Simulation summary

Calculations on Ca2U2N5 in Cmcm with r2SCAN yield a site magnetic moment (max.) of 0.84 Bohr magnetons, a Js of 0.00 T and an energy gain of the FM state over the most stable alternative spin configuration of -2 meV per magnetic atom.

With r2SCAN, we obtain for MnCu2Zn in P4/mmm a site magnetic moment (max.) of 3.89 Bohr magnetons, a Js of 0.00 T, a magnitude of the spin polarization at the Fermi level of 0.0 % and an energy gain of the FM state over the most stable alternative spin configuration of -27 meV per magnetic atom.

Calculations on Mn2Mo3O8 in R3m with r2SCAN+U yield a site magnetic moment (max.) of 4.19 Bohr magnetons, a Js of 0.00 T and an energy gain of the FM state over the most stable alternative spin configuration of -22.1 meV per magnetic atom. Experimentally, Mn2Mo3O8 (P63mc) has an ordered moment of 4.3 μB (for Mn, 4.2 K, neutron powder diffraction).

With r2SCAN, we obtain for KRuF4 in Cmcm a site magnetic moment (max.) of 0.64 Bohr magnetons, a Js of 0.00 T and an energy gain of the FM state over the most stable alternative spin configuration of -33 meV per magnetic atom.

Calculations on Na3MnO4 in Pmn21 with PBE yield a site magnetic moment (max.) of 1.39 Bohr magnetons, a Js of 0.00 T and an energy gain of the FM state over the most stable alternative spin configuration of 0.0 meV per magnetic atom.

With r2SCAN, we obtain for NpCoB4 in Cmmm a site magnetic moment (max.) of 2.89 Bohr magnetons, a Js of 0.00 T, a magnitude of the spin polarization at the Fermi level of 0.0 % and an energy gain of the FM state over the most stable alternative spin configuration of -40 meV per magnetic atom.

Calculations on NaO2 in Pnnm with r2SCAN+rVV10 yield a site magnetic moment (max.) of 0.31 Bohr magnetons, a Js of 0.00 T and an energy gain of the FM state over the most stable alternative spin configuration of -10 meV per magnetic atom.

With r2SCAN, we obtain for Na3FeV2O8 in P-3 a site magnetic moment (max.) of 3.92 Bohr magnetons, a Js of 0.00 T and an energy gain of the FM state over the most stable alternative spin configuration of -5 meV per magnetic atom.

Calculations on Li4CrTiO6 in C2 with r2SCAN yield a site magnetic moment (max.) of 1.63 Bohr magnetons, a Js of 0.23 T and an energy gain of the FM state over the most stable alternative spin configuration of 0.0 meV per magnetic atom.

Calculations on MnCl2 in P2/m with PBE yield a site magnetic moment (max.) of 4.33 Bohr magnetons, a Js of 0.28 T and an energy gain of the FM state over the most stable alternative spin configuration of -48 meV per magnetic atom.

With PBEsol, we obtain for Pr2Fe3Co6Si9 in I4/mmm (remark: 4f moments left out; the magnetic order is undecided) a site magnetic moment (max.) of 0.42 Bohr magnetons, a Js of 0.08 T, a magnitude of the spin polarization at the Fermi level of 28 % and an energy gain of the FM state over the most stable alternative spin configuration of 0.0 meV per magnetic atom.

With r2SCAN, we obtain for K4FeTe3O12 in R3m (remark: the magnetic order is undecided) a site magnetic moment (max.) of 3.81 Bohr magnetons, a Js of 0.16 T and an energy gain of the FM state over the most stable alternative spin configuration of 1 meV per magnetic atom.

With r2SCAN, we obtain for LaFe2H7 in Pmma a site magnetic moment (max.) of 2.04 Bohr magnetons, a Js of 0.05 T, a magnitude of the spin polarization at the Fermi level of 19 % and an energy gain of the FM state over the most stable alternative spin configuration of -68 meV per magnetic atom.

With r2SCAN, we obtain for CsMn2Be2As3 in P4mm a site magnetic moment (max.) of 3.85 Bohr magnetons, a Js of 0.00 T and an energy gain of the FM state over the most stable alternative spin configuration of -441 meV per magnetic atom.

With r2SCAN, we obtain for Sr2TaMoO6 in P21/m a site magnetic moment (max.) of 1.32 Bohr magnetons, a Js of 0.00 T and an energy gain of the FM state over the most stable alternative spin configuration of -300.8 meV per magnetic atom.

With PBE, we obtain for KNpTe2 in R-3m a site magnetic moment (max.) of 3.88 Bohr magnetons, a Js of 0.31 T, a magnitude of the spin polarization at the Fermi level of 100 % and an energy gain of the FM state over the most stable alternative spin configuration of 0.0 meV per magnetic atom.

Calculations on LaFe2Pt3 in P6/mmm with r2SCAN yield a site magnetic moment (max.) of 3.24 Bohr magnetons, a Js of 0.76 T, a magnitude of the spin polarization at the Fermi level of 32 % and an energy gain of the FM state over the most stable alternative spin configuration of 57 meV per magnetic atom.

Calculations on LiCd13Ti6Cl38 in R-3 with r2SCAN (remark: the magnetic order is undecided) yield a site magnetic moment (max.) of 1.57 Bohr magnetons, a Js of 0.10 T and a magnitude of the spin polarization at the Fermi level of 91 %.

With r2SCAN, we obtain for Fe9Ir7 in Pm-3m a site magnetic moment (max.) of 3.36 Bohr magnetons, a Js of 1.97 T, a magnitude of the spin polarization at the Fermi level of 73 % and an energy gain of the FM state over the most stable alternative spin configuration of 7 meV per magnetic atom.

Calculations on NiPd2Zn in P4/mmm with r2SCAN yield a site magnetic moment (max.) of 0.84 Bohr magnetons, a Js of 0.00 T, a magnitude of the spin polarization at the Fermi level of 0.0 % and an energy gain of the FM state over the most stable alternative spin configuration of -24.4 meV per magnetic atom.

Calculations on Mg3Fe3Ti2O12 in P1 with r2SCAN yield a site magnetic moment (max.) of 3.74 Bohr magnetons and a Js of 0.69 T.

With PBE, we obtain for Cs2LiGdI6 in R-3m a site magnetic moment (max.) of 6.91 Bohr magnetons, a Js of 0.18 T and an energy gain of the FM state over the most stable alternative spin configuration of 0.0 meV per magnetic atom.

Calculations on Pa2VO6 in C2/c with r2SCAN yield a site magnetic moment (max.) of 1.84 Bohr magnetons, a Js of 0.31 T and an energy gain of the FM state over the most stable alternative spin configuration of 4 meV per magnetic atom.

With r2SCAN+U, we obtain for Mn3V2O8 in Cmce (remark: the magnetic order is undecided) a site magnetic moment (max.) of 4.16 Bohr magnetons, a Js of 0.00 T and an energy gain of the FM state over the most stable alternative spin configuration of -18 meV per magnetic atom. In experiments on Mn3V2O8 (Cmce), the ordered moment is 3.9 μB (for Mn, 3.04 K, neutron powder diffraction).

With r2SCAN+rVV10, we obtain for CsMnVSe3 in Cmcm a site magnetic moment (max.) of 3.89 Bohr magnetons, a Js of 0.00 T and an energy gain of the FM state over the most stable alternative spin configuration of -98 meV per magnetic atom.

Calculations on RbCuMnF6 in C2/m with r2SCAN+U yield a site magnetic moment (max.) of 3.30 Bohr magnetons, a Js of 0.25 T and an energy gain of the FM state over the most stable alternative spin configuration of -21 meV per magnetic atom.

With r2SCAN+U, we obtain for Co2O3 in R-3 a site magnetic moment (max.) of 2.93 Bohr magnetons and a Js of 1.01 T.

With r2SCAN, we obtain for Ni6GaSe2 in I4mm (remark: the magnetic order is undecided) a site magnetic moment (max.) of 0.27 Bohr magnetons, a Js of 0.02 T, a magnitude of the spin polarization at the Fermi level of 12 % and an energy gain of the FM state over the most stable alternative spin configuration of 0.0 meV per magnetic atom.

With r2SCAN, we obtain for BaNi4S4 in Cmmm (remark: the magnetic order is undecided) a site magnetic moment (max.) of 1.04 Bohr magnetons, a Js of 0.35 T, a magnitude of the spin polarization at the Fermi level of 30 % and an energy gain of the FM state over the most stable alternative spin configuration of 3.6 meV per magnetic atom.

With PBE, we obtain for Y2FeGa6 in Fm-3m a site magnetic moment (max.) of 1.68 Bohr magnetons, a Js of 0.12 T, a magnitude of the spin polarization at the Fermi level of 49 % and an energy gain of the FM state over the most stable alternative spin configuration of 16 meV per magnetic atom.

With r2SCAN+U, we obtain for LaNd3Fe4O12 in Pm (remark: 4f moments left out) a site magnetic moment (max.) of 3.93 Bohr magnetons, a Js of 0.00 T and an energy gain of the FM state over the most stable alternative spin configuration of -230 meV per magnetic atom.

With r2SCAN+U, we obtain for K3Co4O8 in P-4 a site magnetic moment (max.) of 2.89 Bohr magnetons, a Js of 0.05 T and an energy gain of the FM state over the most stable alternative spin configuration of -365.9 meV per magnetic atom.